DFT-PBE run on Mo₃C₂ (Pnma) finished: density = 9.157 g/cm³, mean distance to the nearest neighbour = 2.173 Å, lattice constant a = 6.053 Å, lattice constant b = 2.961 Å, lattice constant c = 12.62 Å, mean distance from the Mo site to its first shell of neighbours = 2.211 Å
DFT-PBE run on EuAl₂Si₂ (P3̄m1) finished: density = 4.083 g/cm³, mean distance to the nearest neighbour = 2.627 Å, lattice constant a = 4.192 Å, lattice constant c = 7.003 Å, mean distance from the Eu site to its 6 nearest neighbours = 3.049 Å [observed: a = 4.178, c = 7.249 Å (single crystal, 298 K, single-crystal X-ray diffraction)]
DFT-PBEsol run on wurtzite GaN (P63mc) finished: density = 6.119 g/cm³, mean distance to the nearest neighbour = 1.945 Å, lattice constant a = 3.182 Å, lattice constant c = 5.184 Å, mean distance from the Ga site to its 4 nearest neighbours = 1.947 Å [observed: density = 6.15 g/cm³ (wurtzite), a = 3.189, c = 5.185 Å (wurtzite, 298 K)]
DFT-r2SCAN run on Zr₂SeS (Imm2) finished: density = 6.403 g/cm³, mean distance to the nearest neighbour = 2.684 Å, lattice constant a = 3.517 Å, lattice constant b = 7.102 Å, lattice constant c = 6.094 Å, mean distance from the Zr site to its 6 nearest neighbours = 2.698 Å
DFT-PBEsol run on Al₂NP (P3m1) finished: density = 2.749 g/cm³, mean distance to the nearest neighbour = 2.025 Å, lattice constant a = 3.458 Å, lattice constant c = 5.770 Å, mean distance from the Al site to its first shell of neighbours = 2.014 Å
DFT-PBEsol run on L12 Pd₃Fe (Pm3̄m), (001) plane strained biaxially by +1.2% finished: density = 11.03 g/cm³, mean distance to the nearest neighbour = 2.701 Å, shortest distance from Pd to its first shell of neighbours = 2.701 Å, longest distance from Pd to its first shell of neighbours = 2.737 Å, strain normal to the (001) plane = -1.528 %
PBE+D3(BJ) run on AlB₇As₈ (Imm2) finished: density = 3.911 g/cm³, mean distance to the nearest neighbour = 1.983 Å, lattice constant a = 3.448 Å, lattice constant b = 28.53 Å, lattice constant c = 6.061 Å, mean distance from the As site to its first shell of neighbours = 1.987 Å
DFT-PBEsol run on SiGe (P6₃/mmc) finished: density = 4.759 g/cm³, mean distance to the nearest neighbour = 2.600 Å, lattice constant a = 3.712 Å, lattice constant c = 5.891 Å, shortest distance from Si to another atom = 2.600 Å
DFT-r2SCAN run on Zr3As (P63/mmc) finished: density = 7.182 g/cm³, mean distance to the nearest neighbour = 3.004 Å, lattice constant a = 6.056 Å, lattice constant c = 5.074 Å, mean distance from the As site to its 12 nearest neighbours = 3.049 Å
DFT-PBE run on PbRuO₂S (P4/mmm) finished: density = 7.978 g/cm³, mean distance to the nearest neighbour = 2.243 Å, lattice constant a = 3.962 Å, lattice constant c = 4.936 Å, mean distance from the Pb site to its 4 nearest neighbours = 2.802 Å
DFT-PBE run on rutile SnO2 (P42/mnm), at 6 GPa finished: density = 6.832 g/cm³, mean distance to the nearest neighbour = 2.062 Å, shortest distance from Sn to another atom = 2.062 Å [observed: SnO2 (tetragonal, P42/mnm) at ambient pressure: density = 7 g/cm³]
DFT-PBEsol run on LiCrSSe (Cm) finished: density = 4.359 g/cm³, mean distance to the nearest neighbour = 2.458 Å, lattice constant a = 5.991 Å, lattice constant b = 3.531 Å, lattice constant c = 6.122 Å, β of the conventional cell = 90.45 °
PBE+D3(BJ) run on Ga₄Te₂SeS (P3m1) (remark: doubtful) finished: density = 5.041 g/cm³
DFT-PBEsol run on Y₂GeSiO₇ (C2/m), C2/m configuration, 0% heteroatomic pairs finished: density = 4.379 g/cm³, mean distance to the nearest neighbour = 1.789 Å, lattice constant a = 10.68 Å, lattice constant b = 9.035 Å, lattice constant c = 6.917 Å, β of the conventional cell = 117.5 °
DFT-PBE run on K₂PbSnBr₆ (P4/mmm) finished: density = 3.529 g/cm³, mean distance to the nearest neighbour = 3.182 Å, lattice constant a = 5.925 Å, lattice constant c = 11.84 Å, mean distance from the Br site to its 2 nearest neighbours = 2.962 Å
DFT-PBE run on YAlN₂ (P3m1) finished: density = 4.159 g/cm³, mean distance to the nearest neighbour = 2.012 Å, lattice constant a = 3.468 Å, lattice constant c = 11.03 Å, mean distance from the Y site to its 4 nearest neighbours = 2.211 Å